Computed values

formula; symmetry; case; lab value; theory; heat of formation [eV atom⁻¹]
Bi2Pt3Te2; R-3m, no. 166; -; -; r²SCAN+rVV10; -0.31
AlCa2LiH2; P-4m2, no. 115; -; -; r2SCAN; -0.30
BiCuBr; R-3m; -; -; r²SCAN+rVV10; -0.16
Li2O; Fm-3m; -; formation enthalpy -598.3 kJ/mol (cubic, 298 K); r2SCAN; -1.98
ScLiC2; Immm, no. 71; -; -; r2SCAN; -0.23
Rb3NaPb4O6; R3; -; -; r2SCAN; -1.37
sodium magnesium hydride (NaMgH3); Pnma, no. 62; -; formation enthalpy -145 kJ/mol (from hydrogen's equilibrium pressures); r²SCAN+rVV10; -0.31
Ce2SbON; P4_2/mmc, no. 131; -; -; r2SCAN; -2.23
ZnCu2Na2Te3; P6_3mc, no. 186; -; -; r2SCAN; -0.57
sodium tetrachlorozincate (Na2ZnCl4); I-42m, no. 121; -; -; r2SCAN; -1.75
θ-tantalum(III) nitride; -; -; TaN (phase not stated): formation enthalpy -58.2 kcal/mol (298 K); r2SCAN; -1.34
MoTeO5; Pc, no. 7; ISPIN = 1; -; r²SCAN+rVV10; -1.61
AlHg2Mg2; P3, no. 143; -; -; PBEsol; -0.19
AcLi2RbF6; P4/mmm, no. 123; -; -; r2SCAN; -3.67
Li4SeBr2; R3m, no. 160; -; -; r²SCAN+D4; -1.55
MgLiF3; P2_1/c, no. 14; -; -; PBEsol; -3.28